DFT results

Formula  Case  Theory  Volume [A^3/atom]  expt.
2H-WSe$_2$  uniaxial strain ε = +1% along [11$\bar{2}$0]  DFT-LDA  19.7  unstrained WSe2 (P63/mmc): volume 20.15 Å³/atom (diffraction)